Calculated properties

At the EAM (force field) level, WTa [R-3m, #166] shows a V/N of 17.5 Å3/atom. According to rev-vdW-DF2, Ge4SSe3 [Pm] (+2% biaxial strain in the (001) plane, other dimensions held) has a hole effective mass m_h* harmonically averaged over directions of 0.548 m0, a strain energy per atom of 4.996 meV/atom and a mean biaxial stress (tension positive) of 1.763 GPa. According to PBE, Sn3Au [Pm-3m, #221] has a bulk elastic modulus of 59 GPa. At the PBEsol level, a 2D form of ordered VS1.5Se0.5 shows a magnetization M of 0.26 μ_B/atom. At the PET-OMat-S (machine-learned potential) level, MoW2Nb2 [Cm, #8] (-3% biaxial strain parallel to (001)) shows a strain energy per atom of 28.19 meV/atom and a mean biaxial stress (tension positive) of -9.264 GPa. According to PBE, a sheet of WTe2 has a softest optical mode frequency at q = 0 (negative if unstable) of 118.2 cm-1. According to PBEsol, Sr4AsNbO8 [C2/m, #12] (remark: doubtful: it includes the strain energy of another functional's geometry) has a formation energy of -2.57 eV per atom. According to PBEsol, Cd2SiMoO7 [Cm, #8] has a formation energy of -1.94 eV per atom. At the PBEsol level, Pd2Si [P-62m, #189] shows an a-axis lattice constant of 6.480 Å, a lattice parameter c of 3.432 Å, a density of 9.616 g cm⁻³, an average nearest-neighbor distance of 2.459 Å, a shortest Si–X distance (X in the first shell) of 2.411 Å and a longest Si–X distance (X = first-shell neighbor) of 2.631 Å. When Pd2Si (P-62m) is measured, a = 6.48, c = 3.42 Å (C22) and the density is 9.59 g/cm³. At the PBEsol level, m-HfO2 shows a calculated bandgap energy of 4.04 eV. In experiments on HfO2 (P21/c), the band gap is 6.0 eV (monoclinic, approximate). At the PBE level, Mn3Pd5Sn2 [R-3m] shows an a-axis lattice constant of 4.512 Å and a lattice parameter c of 55.55 Å. According to PBE+U, PbCrCuO4 [C2/m, #12] has a formation energy of -1.51 eV per atom. According to PBE, Zn3BeTe4 [Cm, #8] (46% unlike-species pairs, Cm ordering) has a density of 5.400 g cm⁻³, an average nearest-neighbor distance of 2.554 Å, an a-axis lattice constant of 14.80 Å, a b-axis length of 8.540 Å, a lattice parameter c of 7.390 Å and an angle between the a and c axes of the conventional cell of 109.6 degrees. According to SevenNet-0+D3(BJ) (machine-learned potential), ordered In0.25Ga0.75As [Cm, #8] (46% unlike-species pairs, Cm ordering) has a relative energy vs. the Cm ordering with 42% heteroatomic pairs of -2.917 meV/atom. At the LDA level, SnCdAs2 [R3m, #160] shows an average DOS within approximately ±0.2 eV of the Fermi level of 0.180 states/eV per atom and a mean Fermi speed of 4.095 10⁵ m/s. At the PET-OMat-S (machine-learned potential) level, CoB [Pnma] (+2.4% uniaxial strain along [010]) shows a strain energy per atom of 5.034 meV/atom and a uniaxial stress (tension positive) of 8.405 GPa. At the r²SCAN level, epsilon-FeSi [P213] (-4.5% uniaxial strain along [111]) shows a V/N of 10.4 Å3/atom. At the LDA level, Sc4InN5 [R-3m] (+0.5% uniaxial strain along [11-20]) shows a V/N of 11.2 Å3/atom. According to PBEsol, ordered HgTe0.25Se0.75 [P-43m, #215] (+1% biaxial strain parallel to (001)) has a strain energy per atom of 0.527 meV/atom and a mean biaxial stress (tension positive) of 0.326 GPa. At the WC level, Heusler MoCo2Si [Fm-3m] shows a magnetization M of 0.59 μ_B/atom. According to PBEsol, SnSi5C6 [P31m, #157] has an a-axis lattice constant of 5.462 Å, a lattice parameter c of 5.173 Å, a density of 4.116 g cm⁻³ and an average nearest-neighbor distance of 1.905 Å. According to PET-OMAD-S+D3(BJ) (machine-learned potential), Janus SnSSe [P3m1, #156] has a V/N of 22.3 Å3/atom. At the PBE level, ordered Zr0.5Ti0.5O2 [Cm, #8] shows a calculated minimum direct energy gap of 3.322 eV. When Zr0.5Ti0.5O2 (alloy, Pbcn) is measured, the band gap is 3.65 eV (diffuse reflectance at room temperature). At the LDA level, Ge2As2Te5 [P-3m1] (-1.2% biaxial strain in the (0001) plane) shows a softest optical mode frequency at q = 0 (negative if unstable) of -26.94 cm-1.